DFT results

Within DFT (PBE), Sc2PtPdBi2 [R3m] is found to have a mean atomic volume of 23.4 Å3/atom.
Experiment gives unstrained MnSnO3 (R-3) a volume of 12.02 Å³/atom (diffraction). Within DFT (PBEsol), LiNbO3-type manganese metastannate (biaxial ε∥ = -1%, (0001) plane) is found to have a mean atomic volume of 11.6 Å3/atom.
Si3GeSn2 [Imm2] was studied in SCAN, where its mean atomic volume equals 24.8 Å3/atom.
In3AlB2N6 [Cm] (at 10 GPa) was studied in SevenNet-l3i5 (machine-learned potential), where its mean atomic volume equals 10.7 Å3/atom.
Within DFT (PBE), MnNiO2 [P2/m, No. 10] is found to have a mean atomic volume of 10.0 Å3/atom.
Within PET-OMat-S (machine-learned potential), In4PAs2Sb [R3m] is found to have a mean atomic volume of 30.5 Å3/atom.
Within DFT (LDA), Ag3Al [Fm-3m, No. 225] is found to have a mean atomic volume of 15.8 Å3/atom.
LaFe2BiO6 [R32, No. 155] was studied in CHGNet 0.3.0 (machine-learned potential), where its mean atomic volume equals 12.4 Å3/atom.
HfGeSi4N8 [R3m, No. 160] (biaxial ε∥ = -1%, (10-10) plane) was studied in DFT (LDA), where its mean atomic volume equals 9.1 Å3/atom.
Within DFT (PBE), Cu3FeSi4 [R3, No. 146] (at 2.5 GPa) is found to have a mean atomic volume of 12.3 Å3/atom.
In experiments on TiB2 (P6/mmm), the volume is 8.55 Å³/atom (diffraction). Within DFT (PBEsol), hexagonal titanium diboride is found to have a mean atomic volume of 8.4 Å3/atom.
Within DFT (PBEsol), LiBiV4O12 [P-1, No. 2] (at 5 GPa) is found to have a mean atomic volume of 11.2 Å3/atom.
As measured, unstrained WS2 (P63/mmc) has a volume of 17.68 Å³/atom (diffraction). tungstenite (tungsten disulfide) [P63/mmc, No. 194] (-2.25% axial strain in the [11-20] direction) was studied in GFN1-xTB (tight binding) (remark: doubtful: it relaxed to a cell whose proportions differ from the given one's by over 8%), where its mean atomic volume equals 16.8 Å3/atom.
Experiment gives GaS (P63/mmc) a volume of 21.57 Å³/atom (diffraction). Within PET-OMAD-S+D3(BJ) (machine-learned potential), GaS [R3m] is found to have a mean atomic volume of 20.1 Å3/atom.
ordered W0.5Mo0.5 [Cmme, No. 67] (at 6 GPa) was studied in PET-OMat-S (machine-learned potential), where its mean atomic volume equals 15.6 Å3/atom.
Within rVV10, ordered Hf0.75Ti0.25S2 [P-3m1, No. 164] is found to have a mean atomic volume of 22.0 Å3/atom.